DFT results

Compound & Space group & lab value & Method & Calculated energy gap [eV] \\
\hline
BaCo$_{2}$Al$_{9}$ & P6/mmm & band gap 0 eV (hexagonal BaFe2Al9 type, metallic, no gap) & r2SCAN & 0.00 \\